tetragonal AgGaSe2 (silver gallium selenide) (space group P-4m2, no. 115), +2.4% [110] uniaxial strain by HSE06 => calculated smallest direct gap 0.877 eV; vs expt.: unstrained AgGaSe2 (I-42d): band gap = 1.8 eV (powder, optical band gap)
Hg2SeS (space group Cmmm) by r2SCAN+D3(BJ)-ATM => volume 28.8 Å³ per atom
Sc2SiGeO7 (space group Cm), -2.25% biaxial strain in the (001) plane, other dimensions held by r²SCAN => mean distance to the nearest neighbour 1.730 Å, shortest distance from Ge to its first shell of neighbours 1.728 Å, longest distance from Ge to its first shell of neighbours 1.739 Å
orthorhombic B5N3PAs (space group Imm2, no. 44) by M06-SX => calculated smallest direct gap 1.423 eV
tetragonal TaIr2Cu (space group I4/mmm, no. 139), biaxially strained by -1.6% in the (001) plane by BLYP => volume 15.4 Å³ per atom
tetragonal RuCoNiAl3 (space group P4mm, no. 99), biaxially strained by -1% in the (110) plane by HSE06 => volume 11.9 Å³ per atom
orthorhombic TiSi3O8 (space group Pmmm, no. 47) by rigid-ion Morse (force field) => volume 8.9 Å³ per atom
hexagonal KAgTe (space group P63/mmc, no. 194) by SevenNet-0 (machine-learned potential) => elastic constant C44 6.74 GPa, Poisson's ratio (Hill average) 0.295, longitudinal speed of sound in a polycrystal 2.684 km/s, transverse speed of sound in a polycrystal 1.446 km/s, elastic Debye temperature 149.0 K
RbAg2RhF6 (space group R-3) by SevenNet-l3i5 (machine-learned potential) => volume 17.6 Å³ per atom
γ-titanium aluminide by LDA => density of states within about 0.2 eV of the Fermi level 0.896 states/eV per atom, mean Fermi velocity 3.717 10⁵ m/s
rhombohedral Ni2Ru3 (space group R-3m, no. 166) by PBEsol (remark: without LO-TO splitting) => highest zone-center phonon 255 cm⁻¹
tetragonal Mg2PbSiSb4 (space group I-4, no. 82), biaxially strained by +0.8% in the (001) plane by r²SCAN (remark: without LO-TO splitting) => highest zone-center phonon 326 cm⁻¹
orthorhombic MoWO6 (space group Pma2, no. 28) by PBEsol (remark: doubtful) => electron effective mass 0.37 electron masses
trigonal BaV2PdO8 (space group P-3, no. 147), biaxially strained by -1% in the (11-20) plane by r²SCAN => lattice constant c 7.341 Å, density 4.687 g/cm³, mean distance to the nearest neighbour 1.823 Å, shortest distance from V to its first shell of neighbours 1.653 Å, longest distance from V to its first shell of neighbours 1.734 Å, strain normal to the (11-20) plane 0.619 %
tetragonal BaFe2PAs (space group I4mm, no. 107), +0.75% [100] uniaxial strain by HSE06 => calculated band gap 0.00 eV
hexagonal CsAlSi (space group P-6m2, no. 187) by GAM => elastic constant C13 3.44 GPa, elastic constant C33 48.61 GPa, elastic constant C44 10.71 GPa, Poisson's ratio (Hill average) 0.224, longitudinal speed of sound in a polycrystal 4.314 km/s, transverse speed of sound in a polycrystal 2.574 km/s